Computed values

PBEsol predicts that Na3VB6O13 in P212121 has a volume of 10.7 Å³ per atom. Measurements on it find a volume of 10.77 Å³/atom (273 K, diffraction).

rVV10 predicts that RbCuZrS3 in #63 has a volume of 22.8 Å³ per atom.

r2SCAN+rVV10 gives B1 NbC a volume of 11.2 Å³ per atom. Experimentally, it has a volume of 11.16 Å³/atom (diffraction).

OFR2 predicts that orthorhombic Cu2CdGeS4 has a volume of 19.5 Å³ per atom. Measurements on it find a volume of 19.85 Å³/atom (diffraction).

vdW-DF-cx gives tetragonal BaTiO3 a volume of 12.7 Å³ per atom. In experiments on BaTiO3 (P4mm), the volume is 12.86 Å³/atom (diffraction).

optB86b-vdW predicts that tetragonal scheelite BiVO4 has a volume of 12.8 Å³ per atom. Measurements on BiVO4 (Pbcn) find a volume of 13.46 Å³/atom (diffraction).

HSEsol predicts that cubic Nb3Sn has a volume of 18.0 Å³ per atom. Experimentally, Nb3Sn (Pm-3n) has a volume of 18.64 Å³/atom (diffraction).

rev-vdW-DF2 gives GdNi in Cmcm a volume of 20.1 Å³ per atom. As measured, it has a volume of 20.66 Å³/atom (diffraction).

PBE0 gives ZrSiS in #129 a volume of 16.8 Å³ per atom. In experiments on it, the volume is 16.86 Å³/atom (diffraction).

r2SCAN+D4 predicts that KTiO(AsO4) in #33 has a volume of 14.4 Å³ per atom. Experiment gives it a volume of 14.57 Å³/atom (diffraction).

vdW-DF-cx gives Pb2VO2(SeO3)2Cl in #4 a volume of 15.5 Å³ per atom. In experiments on it, the volume is 15.75 Å³/atom (293 K, diffraction).

optB86b-vdW gives CsLu7S11 in #64 a volume of 24.6 Å³ per atom. When CsLu7S11 (Cmce) is measured, the volume is 25.13 Å³/atom (293 K, diffraction).